At the r2SCAN meta-GGA level, 4H-germanium carbide [P6<sub>3</sub>mc, No. 186] (-2% biaxial strain parallel to (0001)) shows an orientationally averaged effective hole mass (harmonic average) of 0.445 m₀, a strain energy E<sub>s</sub> of 16.12 meV per atom and an average in-plane stress (tensile positive) of -11.22 GPa.
At the DFT (PBE) level, GeHfO<sub>4</sub> [Cmmm, No. 65] shows an orientationally averaged effective hole mass (harmonic average) of 1.753 m₀.
At the DFT (PBEsol) level, PZT 50/50 [Amm2, No. 38] shows an orientationally averaged effective hole mass (harmonic average) of 0.546 m₀.
At the DFT (PBE) level, a 2D slab of ordered AlSe<sub>0.5</sub>S<sub>0.5</sub> shows an orientationally averaged effective hole mass (harmonic average) of 2.628 m₀.
According to RPBE, SnGeO4 [Pmn21] has an orientationally averaged effective hole mass (harmonic average) of 1.537 m₀.
According to DFT (PBEsol), Ca<sub>2</sub>O<sub>6</sub>SiTi [P4/mmm, No. 123] (remark: doubtful) has an orientationally averaged effective hole mass (harmonic average) of 1.058 m₀.
At the LDA+SOC level, HfSnS4 [P-3m1] (at 1 GPa) shows an orientationally averaged effective hole mass (harmonic average) of 0.589 m₀.
According to DFT-LDA, CsO<sub>2</sub>Y [P4mm, No. 99] (remark: doubtful) has an orientationally averaged effective hole mass (harmonic average) of 1.540 m₀.
According to DFT (PBEsol), K<sub>2</sub>NbO<sub>6</sub>Sb [Pmm2, No. 25] (remark: doubtful) has an orientationally averaged effective hole mass (harmonic average) of 1.184 m₀.
At the DFT (PBE) level, As<sub>2</sub>Ga<sub>3</sub>P [P3m1, No. 156] shows an orientationally averaged effective hole mass (harmonic average) of 0.083 m₀, a modulus of rigidity (Hill average) of 42.71 GPa, a Young's modulus (Voigt–Reuss–Hill average) of 105.8 GPa, an elastic stiffness c11 of 131.4 GPa and an elastic stiffness c12 of 39.50 GPa.
According to DFT (PBEsol), bismuth niobate [Cmmm, No. 65] has an orientationally averaged effective hole mass (harmonic average) of 0.349 m₀.
According to DFT (PBEsol), Mg3P2 [P-3m1] has an orientationally averaged effective hole mass (harmonic average) of 0.297 m₀, a modulus of rigidity (Hill average) of 30.16 GPa, a Young's modulus (Voigt–Reuss–Hill average) of 78.24 GPa, an elastic stiffness c11 of 118.0 GPa and an elastic stiffness c12 of 55.68 GPa.
According to DFT (PBE), CdO<sub>6</sub>Sn<sub>2</sub>Zn [R3, No. 146] (-0.75% biaxial strain parallel to (10-10)) (remark: doubtful) has an orientationally averaged effective hole mass (harmonic average) of 2.906 m₀.
At the DFT (PBEsol) level, lutetium niobate [P-4m2, No. 115] (external pressure of 12 GPa) (remark: doubtful) shows an orientationally averaged effective hole mass (harmonic average) of 1.228 m₀.
At the r²SCAN+D3(BJ) level, Cl<sub>6</sub>SiZn [R-3, No. 148] (remark: doubtful) shows an orientationally averaged effective hole mass (harmonic average) of 2.178 m₀.
According to r2SCAN meta-GGA, Pb2HfTiO6 [Fm-3m] (+2.4% uniaxial strain along [110]) (remark: doubtful) has an orientationally averaged effective hole mass (harmonic average) of 0.475 m₀.
Measurements on MnGeO3 (R-3) find an ordered moment of 4.6 μB (for Mn, 4.2 K, time-of-flight neutron powder diffraction). According to rev-vdW-DF2+U, manganese metagermanate ilmenite has an orientationally averaged effective hole mass (harmonic average) of 1.837 m₀ and a largest on-site spin moment of 4.632 Bohr magnetons.
According to WC, thallium arsenic selenide [R3m, No. 160] (-1% biaxial strain parallel to (10-10)) has an orientationally averaged effective hole mass (harmonic average) of 0.481 m₀, a strain energy E<sub>s</sub> of 0.651 meV per atom and an average in-plane stress (tensile positive) of -0.382 GPa.
According to DFT (PBEsol), Sr2MgWO6 [I4/m] (at 20 GPa) (remark: doubtful) has an orientationally averaged effective hole mass (harmonic average) of 2.109 m₀.
According to r²SCAN+D4, ordered AlSe<sub>0.75</sub>S<sub>0.25</sub> [P3m1, No. 156] has an orientationally averaged effective hole mass (harmonic average) of 0.549 m₀.
At the DFT (PBE) level, CsRbO [F-43m] shows an orientationally averaged effective hole mass (harmonic average) of 2.430 m₀, an elastic stiffness c11 of 55.77 GPa, an elastic stiffness c12 of 3.53 GPa and an elastic stiffness c44 of -0.58 GPa.
At the rVV10 level, SiS2-type beryllium chloride (+2% (100) biaxial strain, out-of-plane dimension fixed) shows an orientationally averaged effective hole mass (harmonic average) of 2.851 m₀, a strain energy E<sub>s</sub> of 2.755 meV per atom and an average in-plane stress (tensile positive) of 0.977 GPa.
According to DFT (PBE), Al<sub>3</sub>N<sub>4</sub>Y [Pm-3m, No. 221] (using the ScAl<sub>3</sub>N<sub>4</sub> cell parameters) has an orientationally averaged effective hole mass (harmonic average) of 0.424 m₀.
At the revTPSS level, TiSiO4 [Cmmm] shows an orientationally averaged effective hole mass (harmonic average) of 1.721 m₀.